How well do first-principles methods describe C4H8N2S2 (C2/c)?

Volume: calculated: r2SCAN+rVV10 9.23 Å³/atom; r2SCAN+rVV10+SOC 9.231 Å³/atom; r2SCAN+D3(BJ) 9.304 Å³/atom; rev-vdW-DF2 9.446 Å³/atom; rVV10 9.355 Å³/atom; HSE06+D3 9.685 Å³/atom; r2SCAN+D4 9.42 Å³/atom; PET-MAD-S 1.6+D3(BJ) (machine-learned potential) 9.337 Å³/atom | experiment: 9.57 Å³/atom (273 K, diffraction)